Q: What does HSE06 give for rhombohedral BFO ([0001]–[11-20] shear strain: +5.4%)?
A: The mean distance to the nearest neighbour is 1.988 Å, the shortest distance from Bi to its first shell of neighbours is 2.192 Å and the longest distance from Bi to its first shell of neighbours is 2.697 Å.

Q: What does PET-OMAD-S (machine-learned potential) give for NbCoSr2O6 [Fm-3m]?
A: The bulk modulus is 180 GPa.

Task: estimate the r2SCAN result for Nb2CuSb3 [P-4m2].
Answer: density of states within about 0.2 eV of the Fermi level 0.543 states/eV per atom, shear modulus (Hill average) 80.07 GPa, Young's modulus (Hill average) 198.8 GPa, elastic constant C11 201.8 GPa, elastic constant C12 96.75 GPa and elastic constant C13 80.02 GPa

Task: estimate the N12-SX result for a freestanding sheet of ordered GeSe0.5Te0.5 (remark: doubtful: it relaxed to a cell whose proportions differ from the given one's by over 8%).
Answer: ionization potential 4.36 eV

Q: What does PET-MAD-S 1.6+D3(BJ) (machine-learned potential) give for VBaAsO6 [P-31m]?
A: The shear modulus (Hill average) is 44.72 GPa, the Young's modulus (Hill average) is 118.4 GPa, the highest zone-centre vibration of the computed cell is 778.8 cm⁻¹, the energy relative to the P312 order is -17.32 meV/atom, the Poisson's ratio (Hill average) is 0.324 and the longitudinal speed of sound in a polycrystal is 5.911 km/s.

Task: estimate the PET-MAD-S 1.6 (machine-learned potential) result for Pt4Mo [I4/m] (under biaxial strain of -1.2% in the (001) plane).
Answer: volume 15.1 Å³/atom

Q: What does HSE06 give for NbNaS2 [P-6m2]?
A: The calculated band gap is 0.99 eV.

In experiments on MgS (Fm-3m), the volume is 17.61 Å³/atom (diffraction).
Task: estimate the LDA result for magnesium sulphide [P63mc].
Answer: volume 22.5 Å³/atom

Q: What does AM05 give for tungsten semicarbide [P-31m]?
A: The volume is 12.2 Å³/atom.

Q: What does HSE06 give for Pd2Co [Cmcm] (up-up-down-down antiferromagnetic order)?
A: The calculated band gap is 0.00 eV.

Task: estimate the r2SCAN result for PtTiHfS6 [P3m1].
Answer: calculated band gap 0.43 eV

In the lab, ZrSi2 (Cmcm) at ambient pressure shows a volume of 16.79 Å³/atom (diffraction).
Task: estimate the PBEsol result for C49 zirconium disilicide (P = 5 GPa).
Answer: volume 15.8 Å³/atom

Task: estimate the PBEsol result for Ca2Ga2O5 [Ima2] (+1% biaxial strain in the (001) plane) (remark: doubtful).
Answer: hole mass (harmonic mean over directions) 1.032 m_e

Task: estimate the rev-vdW-DF2 result for Sb4Te3 [R-3m].
Answer: volume 32.2 Å³/atom

Q: What does SevenNet-0 (machine-learned potential) give for ordered Sn0.5Ge0.125Si0.375 [Cm]?
A: The volume is 28.1 Å³/atom.

Task: estimate the PBEsol+DMFT result for NaVO2 [P2/c].
Answer: largest lasting moment of a d shell in the paramagnet 1.431 μB, largest instantaneous moment of a d shell 2.008 μB and mass enhancement of the quasiparticles 3.489